First-principles data

Formula	Space group	System	Method	Remark	Result	expt.
ZrNBr	-	2D slab, under an in-plane biaxial strain of +1%	TPSS	-	computed bandgap energy 1.7 eV	-
Mg4ZnCdO6	Pm	-1% biaxial strain parallel to (001)	DFT-r2SCAN	doubtful	mh* (harmonic average over directions) 1.529 m_0	-
CoAg2Cu	R3m	-1% uniaxial strain along [0001]	DFT (LDA)	-	net magnetization 0.4 Bohr magnetons per atom	-
AgInO2	P4/mmm	-	DFT-r2SCAN	-	average Fermi velocity 2.284 10⁵ m/s	-
HfTiSi2O8	I-4m2	-1.2% biaxial strain parallel to (001)	PET-OMat-S (machine-learned potential)	-	elastic strain energy 3.326 meV per atom; average in-plane stress (tensile positive) -4.410 GPa	-
Cu2MgSnS4	P-3m1	at a pressure of 4 GPa	DFT-PBE	-	volume 21 Å3/atom	-
TaSbO5	I4mm	at a pressure of 3 GPa	HSE06@PBE	-	computed lowest direct band-gap energy E_dir 3.864 eV	-
zinc-blende CdO	-	-	DFT-HSE06	-	computed lowest direct band-gap energy E_dir 0.978 eV	CdO (Fm-3m): smallest direct gap = 2.35 eV (295 K)
Pb2LaTaO6	R-3	same cell size and shape as Ba2LaTaO6	DFT-PBE	-	mean nearest-neighbour distance 2.193 angstrom; average Pb-site bond length (3 nearest neighbors) 2.618 angstrom	-
fluorite-type Al2Cu	-	+0.5% biaxial strain parallel to (111)	DFT (LDA)	-	volume 15 Å3/atom	unstrained Al2Cu (I4/mcm): volume = 14.96 Å³/atom (diffraction)
Sc2F3Cl3	P-6m2	-	BLYP	-	me* 1.54 m_0	-
ZrTi3S8	C222	-	DFT-r2SCAN	-	heat of formation -1.4 eV atom⁻¹	-
SnSi9	Cm	-	SCAN	-	volume 21 Å3/atom	-
MgHgSe2	P3m1	ε_[1-100] = -1.5%, uniaxial	vdW-DF-cx	-	computed lowest direct band-gap energy E_dir 0.412 eV	-
LiGePO5	Pnma	-	CHGNet 0.3.0 (machine-learned potential)	-	compression modulus 100 GPa	-
GaAlN2	Pmn21	-	TPSS	-	computed bandgap energy 2.8 eV	-
Cs2YAgF6	Fm-3m	+4.5% (110) biaxial strain, out-of-plane dimension fixed	DFT-PBE	-	elastic strain energy 17.04 meV per atom; average in-plane stress (tensile positive) 2.584 GPa	-
ZrSnSe4	-	sheet, +4.8% uniaxial strain in its plane, at right angles to a shortest lattice vector, other dimensions held	DFT (LDA)	-	electronic DOS in a window of about ±0.2 eV centered on the Fermi energy 0.189 states/eV per atom; elastic strain energy 14.56 meV per atom; 2D uniaxial stress σ (positive in tension) 2.424 N/m	-
LiBiTi2O6	P4/mmm	-	HSE03	-	computed lowest direct band-gap energy E_dir 3.580 eV	-
ScZrVMn	Pmmm	sheared by +2.25% between the [100] and [010] axes	DFT-PBE	not the ground state	electronic DOS in a window of about ±0.2 eV centered on the Fermi energy 1.264 states/eV per atom; average Fermi velocity 2.275 10⁵ m/s; spin polarization P close to the Fermi level -52.20 %; highest spin magnetic moment among all atomic sites 2.706 Bohr magnetons; elastic strain energy 1.058 meV per atom; shear stress τ 0.889 GPa	-
Dy4Ni9Ge2Si3	R-3m	-	DFT-PBE	-	volume 15 Å3/atom	-
HfZrTi2O8	P422	-1.5% uniaxial strain along [110]	DFT-r2SCAN	-	lattice parameter a 5.054 angstrom; c-axis length 4.885 angstrom; crystal density 6.568 g/cm3; mean nearest-neighbour distance 1.919 angstrom; minimum distance from O to its nearest neighbors 1.868 angstrom; maximum first-shell O–neighbour separation r_max 1.869 angstrom	-
YScO3	R3c	-	DFT-PBE	-	crystal density 4.600 g/cm3; mean nearest-neighbour distance 2.112 angstrom; lattice parameter a 5.591 angstrom; c-axis length 14.55 angstrom; average Y-site bond length (6 nearest neighbors) 2.303 angstrom	YScO3 (perovskite, Pnma): density = 4.931 g/cm³ (from unit-cell volume)
KLaHfZrO6	F-43m	-	DFT-r2SCAN	-	computed lowest direct band-gap energy E_dir 3.249 eV	-